DFT results

When KMgF3 (Pm-3m) is measured, the shear modulus is 48.8 GPa, the Poisson's ratio is 0.234 (cubic perovskite, 298 K, Hill average of single-crystal elastic constants, ultrasonic pulse), the C11 is 138 GPa and the C12 is 43.6 GPa. When perovskite KMgF3 in Pm-3m is calculated with revPBE+D3, the isotropic shear modulus is 44.3 GPa, the polycrystalline Young's modulus E is 108 GPa, the Poisson's ratio (polycrystalline average) is 0.223, the elastic tensor component C11 is 123 GPa, the elastic tensor component C12 is 36.1 GPa and the elastic tensor component C13 is 36.1 GPa.
When RuAl (Pm-3m) is measured, the shear modulus is 106 GPa (polycrystal, experimental column of Table 8), the Young's modulus is 271 GPa (polycrystal, experimental column of Table 8) and the Poisson's ratio is 0.28 (polycrystal, experimental column of Table 8). We ran HSE06+D3 on B2 ruthenium aluminide in Pm-3m and found that its isotropic shear modulus is 132 GPa, its polycrystalline Young's modulus E is 336 GPa, its Poisson's ratio (polycrystalline average) is 0.274, its elastic tensor component C11 is 397 GPa, its elastic tensor component C12 is 174 GPa and its elastic tensor component C13 is 174 GPa.
We ran DFT-LDA on manganese bismuth telluride in R-3m and found that its isotropic shear modulus is 23.4 GPa, its polycrystalline Young's modulus E is 59.2 GPa, its Poisson's ratio (polycrystalline average) is 0.267, its elastic tensor component C11 is 75.9 GPa, its elastic tensor component C12 is 25.0 GPa and its elastic tensor component C13 is 31.2 GPa.
We ran BLYP on K₂Ca(CO₃)₂ in R-3m and found that its isotropic shear modulus is 19.7 GPa, its polycrystalline Young's modulus E is 50.1 GPa, its Poisson's ratio (polycrystalline average) is 0.275, its elastic tensor component C11 is 102 GPa, its elastic tensor component C12 is 29.5 GPa and its elastic tensor component C13 is 17.4 GPa.
When chromium gallium carbide in P6₃/mmc is calculated with BEEF-vdW, the isotropic shear modulus is 111 GPa, the polycrystalline Young's modulus E is 269 GPa, the Poisson's ratio (polycrystalline average) is 0.210, the elastic tensor component C11 is 293 GPa, the elastic tensor component C12 is 67.8 GPa and the elastic tensor component C13 is 93.9 GPa.
We ran PBE+D3 on perovskite strontium germanate and found that its isotropic shear modulus is 124 GPa, its polycrystalline Young's modulus E is 298 GPa, its Poisson's ratio (polycrystalline average) is 0.207, its elastic tensor component C11 is 300 GPa, its elastic tensor component C12 is 105 GPa and its elastic tensor component C13 is 105 GPa.
Measurements on EuS (Fm-3m) find a C11 of 130 GPa (ultrasonic velocity) and a C12 of 11 GPa (cubic, 77 K). When rock-salt europium(II) sulfide is calculated with DFT (PBEsol), the isotropic shear modulus is 44.4 GPa, the polycrystalline Young's modulus E is 107 GPa, the Poisson's ratio (polycrystalline average) is 0.205, the elastic tensor component C11 is 164 GPa, the elastic tensor component C12 is 8.9 GPa and the elastic tensor component C13 is 8.9 GPa.
Experiment gives HoPO4 (I41/amd) a Young's modulus of 170 GPa (polycrystal, 98% dense) and a Poisson's ratio of 0.299 (polycrystal, 98% dense). We ran rVV10 on xenotime holmium orthophosphate and found that its isotropic shear modulus is 65.1 GPa, its polycrystalline Young's modulus E is 171 GPa, its Poisson's ratio (polycrystalline average) is 0.309, its elastic tensor component C11 is 283 GPa, its elastic tensor component C12 is 29.5 GPa and its elastic tensor component C13 is 97.8 GPa.
In experiments on Bi (R-3m), the shear modulus is 12 GPa, the Young's modulus is 32 GPa (in tension), the Poisson's ratio is 0.33 (isotropic), the C11 is 62.8 GPa (trigonal, single crystal, 293 K), the C12 is 24.7 GPa (single crystal, 300 K) and the C13 is 24.9 GPa (290 K, ultrasonic pulse echo overlap). When rhombohedral bismuth is calculated with B3LYP, the isotropic shear modulus is 7.54 GPa, the polycrystalline Young's modulus E is 19.2 GPa, the Poisson's ratio (polycrystalline average) is 0.271, the elastic tensor component C11 is 55.7 GPa, the elastic tensor component C12 is 16.6 GPa and the elastic tensor component C13 is 10.4 GPa.
We ran rVV10 on palladium hydride in Fm-3m and found that its isotropic shear modulus is 32.8 GPa, its polycrystalline Young's modulus E is 92.4 GPa, its Poisson's ratio (polycrystalline average) is 0.407, its elastic tensor component C11 is 185 GPa, its elastic tensor component C12 is 156 GPa and its elastic tensor component C13 is 156 GPa.
As measured, La (P63/mmc) has a shear modulus of 14.3 GPa (dhcp, 300 K), a Young's modulus of 38 GPa (dhcp) and a Poisson's ratio of 0.28 (polycrystal, 295 K). We ran r²SCAN+D3 on dhcp La in P63/mmc and found that its isotropic shear modulus is 13.5 GPa, its polycrystalline Young's modulus E is 34.0 GPa, its Poisson's ratio (polycrystalline average) is 0.255, its elastic tensor component C11 is 42.9 GPa, its elastic tensor component C12 is 18.1 GPa and its elastic tensor component C13 is 9.4 GPa.
In the lab, LiF (Fm-3m) shows a shear modulus of 48.5 GPa, a Young's modulus of 116 GPa (cubic, polycrystal, 293 K, isotropic average from single-crystal data), a Poisson's ratio of 0.225, a C11 of 112 GPa (293 K) and a C12 of 42 GPa (single crystal, 300 K). We ran r2SCAN meta-GGA on B1 lithium fluoride and found that its isotropic shear modulus is 57.8 GPa, its polycrystalline Young's modulus E is 139 GPa, its Poisson's ratio (polycrystalline average) is 0.202, its elastic tensor component C11 is 139 GPa, its elastic tensor component C12 is 46.9 GPa and its elastic tensor component C13 is 46.9 GPa.
We ran vdW-DF2 on β-HfB₂O₅ and found that its isotropic shear modulus is 129 GPa, its polycrystalline Young's modulus E is 321 GPa, its Poisson's ratio (polycrystalline average) is 0.247, its elastic tensor component C11 is 373 GPa, its elastic tensor component C12 is 126 GPa and its elastic tensor component C13 is 96.2 GPa.
Experiment gives Mg2Pb (Fm-3m) a shear modulus of 28.3 GPa, a Young's modulus of 68.2 GPa, a Poisson's ratio of 0.21, a C11 of 71.7 GPa and a C12 of 22.1 GPa. We ran revTPSS on Mg2Pb in Fm-3m and found that its isotropic shear modulus is 24.7 GPa, its polycrystalline Young's modulus E is 61.3 GPa, its Poisson's ratio (polycrystalline average) is 0.242, its elastic tensor component C11 is 67.6 GPa, its elastic tensor component C12 is 25.6 GPa and its elastic tensor component C13 is 25.6 GPa.
In the lab, KCoF3 (Pm-3m) shows a shear modulus of 36.84 GPa (perovskite, 298 K, Hill average of measured single-crystal constants, ultrasonic pulse) and a Poisson's ratio of 0.297 (cubic perovskite, 298 K, Hill average of measured single-crystal elastic constants, ultrasonic pulse). We ran AM05 on cubic potassium cobalt trifluoride and found that its isotropic shear modulus is 33.5 GPa, its polycrystalline Young's modulus E is 87.8 GPa, its Poisson's ratio (polycrystalline average) is 0.312, its elastic tensor component C11 is 131 GPa, its elastic tensor component C12 is 51.3 GPa and its elastic tensor component C13 is 51.3 GPa.
In the lab, Au (Fm-3m) shows a shear modulus of 28 GPa (hard), a Young's modulus of 78 GPa (isotropic), a Poisson's ratio of 0.42, a C11 of 190 GPa and a C12 of 162.98 GPa (single crystal, 296.5 K). When gold in Fm-3m is calculated with DFT-LDA, the isotropic shear modulus is 24.9 GPa, the polycrystalline Young's modulus E is 71.6 GPa, the Poisson's ratio (polycrystalline average) is 0.439, the elastic tensor component C11 is 214 GPa, the elastic tensor component C12 is 186 GPa and the elastic tensor component C13 is 186 GPa.
When ScAl3 (Pm-3m) is measured, the shear modulus is 68.4 GPa (polycrystal, ultrasonic pulse echo), the Young's modulus is 164.2 GPa (polycrystal, ultrasonic pulse echo) and the Poisson's ratio is 0.22 (L1_2, 298 K). We ran AM05 on L12 scandium trialuminide in Pm-3m and found that its isotropic shear modulus is 77.3 GPa, its polycrystalline Young's modulus E is 182 GPa, its Poisson's ratio (polycrystalline average) is 0.176, its elastic tensor component C11 is 192 GPa, its elastic tensor component C12 is 44.2 GPa and its elastic tensor component C13 is 44.2 GPa.
When dimorphite (tetraarsenic trisulfide) is calculated with PBE+D3, the isotropic shear modulus is 7.27 GPa, the polycrystalline Young's modulus E is 18.2 GPa, the Poisson's ratio (polycrystalline average) is 0.252, the elastic tensor component C11 is 22.0 GPa, the elastic tensor component C12 is 8.6 GPa and the elastic tensor component C13 is 7.7 GPa.
Measurements on B6O (R-3m) find a shear modulus of 206 GPa (polycrystal) and a Young's modulus of 484 GPa (polycrystal, 99% dense, pulse-echo ultrasound). We ran PBE0 on alpha-boron suboxide and found that its isotropic shear modulus is 223 GPa, its polycrystalline Young's modulus E is 511 GPa, its Poisson's ratio (polycrystalline average) is 0.148, its elastic tensor component C11 is 627 GPa, its elastic tensor component C12 is 132 GPa and its elastic tensor component C13 is 50.1 GPa.
In experiments on Be2B (Fm-3m), the shear modulus is 123 GPa (ceramic, ultrasonic velocity). When antifluorite diberyllium boride is calculated with vdW-DF3-opt2, the isotropic shear modulus is 114 GPa, the polycrystalline Young's modulus E is 272 GPa, the Poisson's ratio (polycrystalline average) is 0.195, the elastic tensor component C11 is 264 GPa, the elastic tensor component C12 is 91.1 GPa and the elastic tensor component C13 is 91.1 GPa.
Experimentally, SrSO4 (Pnma) has a shear modulus of 21.4 GPa (celestite, isotropic polycrystal average) and a Poisson's ratio of 0.38 (celestite, isotropic polycrystal average). We ran SCAN on celestite (strontium sulfate) and found that its isotropic shear modulus is 29.0 GPa, its polycrystalline Young's modulus E is 77.0 GPa, its Poisson's ratio (polycrystalline average) is 0.328, its elastic tensor component C11 is 130 GPa, its elastic tensor component C12 is 53.1 GPa and its elastic tensor component C13 is 56.0 GPa.
Measurements on Zr2Ni (I4/mcm) find a C11 of 154.77 GPa (single crystal, 293 K), a C12 of 134 GPa (CuAl2 (C16) type) and a C13 of 85.7 GPa (single crystal, 293 K). Measurements on Zr2Ni (I4/mcm) find a Young's modulus of 76.82 GPa (polycrystal, film, nanoindentation). We ran r²SCAN+D3 on CuAl2-type Zr₂Ni and found that its isotropic shear modulus is 18.5 GPa, its polycrystalline Young's modulus E is 53.0 GPa, its Poisson's ratio (polycrystalline average) is 0.430, its elastic tensor component C11 is 172 GPa, its elastic tensor component C12 is 138 GPa and its elastic tensor component C13 is 90.9 GPa.
When NaCl-type ytterbium monoselenide is calculated with vdW-DF2, the isotropic shear modulus is 33.6 GPa, the polycrystalline Young's modulus E is 80.7 GPa, the Poisson's ratio (polycrystalline average) is 0.199, the elastic tensor component C11 is 109 GPa, the elastic tensor component C12 is 12.8 GPa and the elastic tensor component C13 is 12.8 GPa.
In experiments on GeO2 (P42/mnm), the shear modulus is 150.8 GPa (rutile structure, 298 K, isotropic average), the Young's modulus is 378 GPa (tetragonal, isotropic average), the Poisson's ratio is 0.26 (tetragonal), the C11 is 337.2 GPa (rutile structure, 298 K), the C12 is 188.2 GPa (single crystal, ultrasonics) and the C13 is 187.4 GPa (single crystal, ultrasonics). When rutile germania is calculated with r²SCAN+D3, the isotropic shear modulus is 151 GPa, the polycrystalline Young's modulus E is 378 GPa, the Poisson's ratio (polycrystalline average) is 0.256, the elastic tensor component C11 is 335 GPa, the elastic tensor component C12 is 195 GPa and the elastic tensor component C13 is 182 GPa.
Experiment gives Gd (P63/mmc) a shear modulus of 21.8 GPa (hexagonal), a Young's modulus of 54.8 GPa (CRC handbook value), a Poisson's ratio of 0.259 (α, 298 K), a C11 of 66.67 GPa (hexagonal, single crystal, 298 K), a C12 of 25.59 GPa (quoted from Palmer) and a C13 of 20.73 GPa (single crystal, 300 K). When hcp gadolinium metal in P6₃/mmc is calculated with BLYP, the isotropic shear modulus is 20.2 GPa, the polycrystalline Young's modulus E is 50.3 GPa, the Poisson's ratio (polycrystalline average) is 0.243, the elastic tensor component C11 is 61.7 GPa, the elastic tensor component C12 is 21.5 GPa and the elastic tensor component C13 is 15.4 GPa.
In experiments on CdSnAs2 (I-42d), the Young's modulus is 75 GPa. When chalcopyrite CdSnAs2 in I-42d is calculated with vdW-DF3-opt2, the isotropic shear modulus is 22.7 GPa, the polycrystalline Young's modulus E is 59.2 GPa, the Poisson's ratio (polycrystalline average) is 0.305, the elastic tensor component C11 is 70.2 GPa, the elastic tensor component C12 is 41.1 GPa and the elastic tensor component C13 is 41.2 GPa.
Experiment gives CoAl (Pm-3m) a Young's modulus of 300 GPa (B2, 250 K). When B2 cobalt aluminide in Pm-3m is calculated with AM05, the isotropic shear modulus is 131 GPa, the polycrystalline Young's modulus E is 320 GPa, the Poisson's ratio (polycrystalline average) is 0.226, the elastic tensor component C11 is 328 GPa, the elastic tensor component C12 is 128 GPa and the elastic tensor component C13 is 128 GPa.
As measured, B4C (R-3m) has a shear modulus of 187 GPa (ceramic) and a Poisson's ratio of 0.17 (ceramic, hot pressed). As measured, B4C (rhombohedral, R-3m) has a Young's modulus of 450 GPa (293 K). When boron carbide in Cm is calculated with SCAN, the isotropic shear modulus is 216 GPa, the polycrystalline Young's modulus E is 503 GPa and the Poisson's ratio (polycrystalline average) is 0.164.
When AuGa₂ in Fm-3m is calculated with r²SCAN+rVV10, the isotropic shear modulus is 19.1 GPa, the polycrystalline Young's modulus E is 53.8 GPa, the Poisson's ratio (polycrystalline average) is 0.406, the elastic tensor component C11 is 114 GPa, the elastic tensor component C12 is 87.2 GPa and the elastic tensor component C13 is 87.2 GPa.
In experiments on CeRhIn5 (P4/mmm), the C11 is 146.7 GPa (tetragonal HoCoGa5 type, single crystal, 300 K, resonant ultrasound spectroscopy), the C12 is 45.8 GPa (tetragonal HoCoGa5 type, single crystal, 300 K, resonant ultrasound spectroscopy) and the C13 is 54 GPa (tetragonal HoCoGa5 type, single crystal, 300 K, resonant ultrasound spectroscopy). We ran revPBE+D3 on CeRhIn5 in P4/mmm and found that its isotropic shear modulus is 47.7 GPa, its polycrystalline Young's modulus E is 119 GPa, its Poisson's ratio (polycrystalline average) is 0.248, its elastic tensor component C11 is 147 GPa, its elastic tensor component C12 is 36.0 GPa and its elastic tensor component C13 is 51.9 GPa.
We ran HSEsol on chalcopyrite-type zinc silicon phosphide and found that its isotropic shear modulus is 59.4 GPa, its polycrystalline Young's modulus E is 148 GPa, its Poisson's ratio (polycrystalline average) is 0.248, its elastic tensor component C11 is 153 GPa, its elastic tensor component C12 is 66.8 GPa and its elastic tensor component C13 is 72.4 GPa.
Measurements on Tl2Cd2(SO4)3 (P213) find a C11 of 78 GPa (I (cubic), single crystal, Brillouin scattering) and a C12 of 30.6 GPa (I (cubic), single crystal, Brillouin scattering). We ran r²SCAN+rVV10 on langbeinite thallium cadmium sulfate and found that its isotropic shear modulus is 22.5 GPa, its polycrystalline Young's modulus E is 56.9 GPa, its Poisson's ratio (polycrystalline average) is 0.265, its elastic tensor component C11 is 71.5 GPa, its elastic tensor component C12 is 24.8 GPa and its elastic tensor component C13 is 24.8 GPa.